## (010) Ba2HgPSb surface (P21/m), 11.7 Å film
TASK results
electron affinity: 2.31 eV

## (110) SnPtO4 surface (I41md), 4.6 Å film
HISS+SOC results
electron affinity: 5.61 eV

## YAlN2 (Pna21), (010) surface, 14.0 Å film
r2SCAN results
electron affinity: 1.50 eV

## (100) Cd2HgTe3 surface (Pmn21), 4.6 Å film
optB88-vdW results
electron affinity: 3.49 eV

## (010) ordered GeS0.5Te0.5 surface (P21/m), 8.0 Å film
HSE06 results
electron affinity: 4.04 eV

## TiMo2S5Se (Cm), freestanding sheet, 1 layer
EV93 results
remark: doubtful
electron affinity: 5.36 eV

## (11-20) GaAlPAs surface (P3m1), 5.9 Å film
PBEsol results
electron affinity: 4.67 eV

## (10-10) hexagonal Be3N2 surface, 4.9 Å film
LDA results
electron affinity: 1.61 eV

## (100) HgZn4S4Se surface (Imm2), 3.9 Å film
HSE06 results
electron affinity: 3.28 eV

## MgZn2O3 (Cc), (010) surface, 9.6 Å film
HISS results
electron affinity: 2.91 eV

## SnSe (I4/mmm), (110) surface, 9.1 Å film
PBEsol results
electron affinity: 4.15 eV
experiment: SnSe (orthorhombic (GeS-type, Pnma)): electron affinity = 4.03 eV ((100) face, photoemission plus optical absorption)

## (101) HgGa2Po4 surface (I-42m), 16.5 Å film
HISS+SOC results
electron affinity: 4.08 eV

## (100) CdHg2STe2 surface (Imm2), 6.7 Å film
PBEsol results
electron affinity: 4.44 eV

## Si3Ge2Sn (I-4m2), (100) surface, 8.0 Å film, hydrogen-capped
WC results
electron affinity: 3.51 eV

## (001) InTaO4 surface (C2/m), 6.6 Å film
r2SCAN+D3(BJ) results
electron affinity: 5.71 eV

## (110) Al2SbBi surface (I-42d), 17.7 Å film
sX-LDA results
electron affinity: 4.10 eV